Computed values

At the r²SCAN level, KCoInF$_{6}$ (potassium cobalt indium fluoride) [Imma, orthorhombic] shows a largest spin moment on one atom of 2.770 μB.

According to GGA-PBE, MoTaS$_{3}$Se [P$\bar{6}$m2, hexagonal] (in the unit cell of MoReS$_{3}$Se) has a largest spin moment on one atom of 0.000 μB.

At the GGA-PBE level, CdMnTe$_{2}$ (cadmium manganese telluride) [R3m, rhombohedral] (remark: not the ground state) shows a largest spin moment on one atom of 4.303 μB and an energy relative to the P-3m1 structure of -112.6 meV/atom.

At the GGA-PBEsol level, a 2D form of H$_{2}$FeO$_{2}$ shows a largest spin moment on one atom of 3.607 μB.

According to GGA-PBE, MnPdTi$_{2}$O$_{6}$ (manganese palladium titanium oxide) [R3, rhombohedral] has a largest spin moment on one atom of 3.972 μB.

At the r²SCAN level, Li$_{4}$MnTe$_{3}$O$_{12}$ [P2, monoclinic] shows a largest spin moment on one atom of 2.890 μB.

When Nd2O3 (P-3m1) is measured, the ordered moment is 1.87 μB (trigonal A-type, ceramic, for Nd, 0.28 K, neutron powder diffraction). At the GGA-PBE level, Nd2O3 [P-3m1] shows a largest spin moment on one atom of 2.987 μB.

At the PBE+U level, SrCuVF$_{6}$ (strontium copper vanadium fluoride) [P$\bar{3}$1c, trigonal] shows a largest spin moment on one atom of 1.990 μB.

At the LDA+U level, pyrochlore In$_{2}$Mn$_{2}$O$_{7}$ (magnetic ordering: ferromagnetic) shows a largest spin moment on one atom of 3.024 μB.

At the WC level, NbFeBi [F-43m] (on the lattice of NbFeSb) shows a largest spin moment on one atom of 0.000 μB.

According to revTPSS, HfVO$_{4}$ (hafnium vanadium oxide) [P$\bar{4}$m2, tetragonal] has a largest spin moment on one atom of 1.042 μB.

At the PBE+U level, LiCr$_{4}$Ni$_{3}$O$_{12}$ (lithium chromium nickel oxide) [Im$\bar{3}$, cubic] shows a largest spin moment on one atom of 2.670 μB.

According to WC, HgMnSe2 [R3m] has a largest spin moment on one atom of 4.264 μB.

At the r²SCAN level, Pb2V2O7 [Imma] shows a largest spin moment on one atom of 0.000 μB.

According to PBE+U, BiCrO2F2 [C2/c] has a largest spin moment on one atom of 2.900 μB.

According to PBE+U, Mn$_{3}$CuV$_{4}$O$_{12}$ (manganese copper vanadium oxide) [R$\bar{3}$, rhombohedral] has a largest spin moment on one atom of 4.110 μB.

At the GGA-PBEsol level, CeRuPO [P4/nmm, tetragonal] (pressurized to 15 GPa) (remark: doubtful) shows a largest spin moment on one atom of 0.001 μB.

At the GGA-PBE level, a 2D form of Cu$_{2}$MnBr$_{6}$ (copper manganese bromide) (remark: doubtful) shows a largest spin moment on one atom of 3.361 μB.

At the PBE+U level, V$_{2}$ReO$_{6}$ (vanadium rhenium oxide) [P4$_{2}$/mnm, tetragonal] shows a largest spin moment on one atom of 1.930 μB.

According to HSE03, hexagonal Gd2O3 [P-3m1] has a largest spin moment on one atom of 6.847 μB.

Experiment gives unstrained NaFeO2 (β, Pna21) an ordered moment of 4.2 μB (for Fe, 290 K). According to PBEsol+U, NaFeO$_{2}$ (sodium iron oxide) [C2/m, monoclinic] (+2% biaxial (001) strain at constant perpendicular cell length) has a largest spin moment on one atom of 4.139 μB.

According to HSE06, VCl2 [C2/m] has a largest spin moment on one atom of 2.620 μB.

At the LDA level, a 2D form of VS$_{2}$ (vanadium sulfide) (remark: doubtful: the smearing may have much effect on the result) shows a largest spin moment on one atom of 0.001 μB.

According to r²SCAN, CsNiGaF$_{6}$ (cesium nickel gallium fluoride) [Imma, orthorhombic] has a largest spin moment on one atom of 1.770 μB.